Simulation summary

We ran optB86b-vdW on zinc-blende CuF and found that its volume per atom is 14.0 Å^3/atom.

When CsB3O5 (P212121) is measured, the volume is 13.49 Å³/atom (diffraction). We ran LDA on orthorhombic CsB3O5 (space group P212121, no. 19) and found that its volume per atom is 12.7 Å^3/atom.

Experimentally, LaPO4 (P21/c) has a volume of 12.66 Å³/atom (diffraction). When monazite LaPO4 is calculated with HSEsol, the volume per atom is 12.5 Å^3/atom.

As measured, Lu7CsS11 (Cmce) has a volume of 25.13 Å³/atom (293 K, diffraction). When orthorhombic Lu7CsS11 (space group Cmce, no. 64) is calculated with r2SCANh, the volume per atom is 25.3 Å^3/atom.

As measured, ZrSe3 (P21/m) has a volume of 23.74 Å³/atom (diffraction). We ran BEEF-vdW on monoclinic ZrSe3 (space group P21/m, no. 11) and found that its volume per atom is 26.1 Å^3/atom.

Measurements on TlSe (I4/mcm) find a volume of 28.02 Å³/atom (diffraction). We ran optB88-vdW on tetragonal TlSe and found that its volume per atom is 29.4 Å^3/atom.

As measured, NaInTe2O6 (Pbca) has a volume of 14.96 Å³/atom (298 K, diffraction). We ran GGA-PBEsol on orthorhombic NaInTe2O6 (space group Pbca, no. 61) and found that its volume per atom is 14.8 Å^3/atom.

In the lab, ZrCo2 (Fd-3m) shows a volume of 13.89 Å³/atom (diffraction). When C15 ZrCo2 (space group Fd-3m) is calculated with r2SCAN0, the volume per atom is 15.6 Å^3/atom.

Experimentally, Co2FeGa (Fm-3m) has a volume of 11.80 Å³/atom (diffraction). When Co2FeGa (space group Fm-3m) is calculated with MACE-MPA-0 (a learned potential that was trained on PBE), at its own relaxed structure and not DFT's, the volume per atom is 11.8 Å^3/atom.

When SeO2 (P42/mbc) is measured, the volume is 14.58 Å³/atom (139 K, diffraction). We ran HSE06 on alpha-SeO2 and found that its volume per atom is 15.7 Å^3/atom.

We ran optB86b-vdW on B1 CaSe and found that its volume per atom is 25.7 Å^3/atom.

Experiment gives CeSi (Pnma) a volume of 24.42 Å³/atom (diffraction). When orthorhombic CeSi (space group Pnma, no. 62) is calculated with HSE06+D3, the volume per atom is 23.4 Å^3/atom.